Simulation summary

nitrate of potash (KNO3) in C2/c; r2SCAN; volume 15.6 A^3/atom [measured: KNO3 (R3m): volume = 15.53 Å³/atom (298 K, diffraction)]
Rh2FeGa in Fm-3m; PBE; volume 13.7 A^3/atom
BaMgGe2 in Pnma; PBEsol; volume 25.2 A^3/atom
NaNb2O4Br3 in Cmm2; r²SCAN+rVV10; volume 19.3 A^3/atom